Simulation summary

crystal, symmetry, case, method, remark, result, lab value
WTiSi2 (tungsten titanium silicide), Pmm2, +1% biaxial strain parallel to (001), r²SCAN, -, longest Ti–neighbour distance in the first coordination sphere 3.097 angstrom; out-of-plane strain ε⊥ for the (001) orientation -1.063 %, -
ordered Si0.5Ge0.5, P-3m1, -1.2% biaxial strain parallel to (0001), Tersoff (force field), -, E_strain 3.905 meV atom⁻¹; ⟨σ∥⟩ (tension positive) -2.489 GPa, -
La2MnSe2Te2, -, freestanding sheet, vdW-DF2, -, VBM depth below vacuum 6.2 eV, -
Ta3Hf2N5 (tantalum hafnium nitride), Amm2, -, MACE-MPA-0 (machine-learned potential), -, polycrystalline shear modulus in the Voigt-Reuss-Hill approximation 148.7 GPa; aggregate Young's modulus Y (VRH) 389.4 GPa; Poisson's ratio (Voigt–Reuss–Hill average) 0.309; polycrystalline longitudinal sound velocity 6.124 km/s; polycrystalline shear wave velocity 3.217 km/s; elastic-constant Debye temperature TD 478.6 K, -
NbFeBi, F-43m, on the lattice of NbFeSb, PET-OMat-S (machine-learned potential), -, bulk modulus B 200 GPa, -
ordered Sc0.625Al0.375N, Pm, -, LDA (VWN), -, hole conductivity effective mass (directional harmonic mean) 0.428 m_0, -
TiSnS4 (titanium tin sulfide), Imma, -, LDA, -, formation energy per atom -1.0 eV per atom, -
ZrBr3 (zirconium bromide), P6_3/mcm, +2.4% biaxial (11-20) strain at constant perpendicular cell length, optB88-vdW, doubtful, density of states N(E) averaged over approximately EF ± 0.2 eV 0.437 states/eV per atom, -
Fe3Li2O8Te, P6_3mc, +3% biaxial strain parallel to (0001), PBEsol, -, magnetic moment 1.0 μB/atom, -
Ta3Nb3Si4, Amm2, -1.6% biaxial strain in the (001) plane, PBE, -, density of states N(E) averaged over approximately EF ± 0.2 eV 0.625 states/eV per atom; E_strain 9.933 meV atom⁻¹; ⟨σ∥⟩ (tension positive) -6.265 GPa, -
anduoite (As2Ru), -, -, LDA, -, theoretical band gap 0.4 eV, band gap = 0.8 eV
HgPbSe2 (mercury lead selenide), P4mm, P = 2 GPa, PBE, doubtful, density of states N(E) averaged over approximately EF ± 0.2 eV 0.319 states/eV per atom; ⟨vF⟩ 6.590 10⁵ m/s, -
rutile MgF2, P42/mnm, +1.6% uniaxial strain along [110], PET-OMAD-S (machine-learned potential), -, volume 11 Å³ per atom, unstrained MgF2 (P42/mnm): volume = 10.87 Å³/atom (diffraction)
Ga6AlP4As3, R3m, -, WC, -, volume 22 Å³ per atom, -
Sn2ZrTiO6 (tin zirconium titanium oxide), Pmm2, "uniaxial strain ∥ [001]: +3%, transverse dimensions constant", LDA, doubtful, hole conductivity effective mass (directional harmonic mean) 0.572 m_0, -
BInN2, Pmn2_1, -, MACE-MPA-0+D3(BJ) (machine-learned potential), without LO-TO splitting, top zone-centre optical mode 826 cm-1, -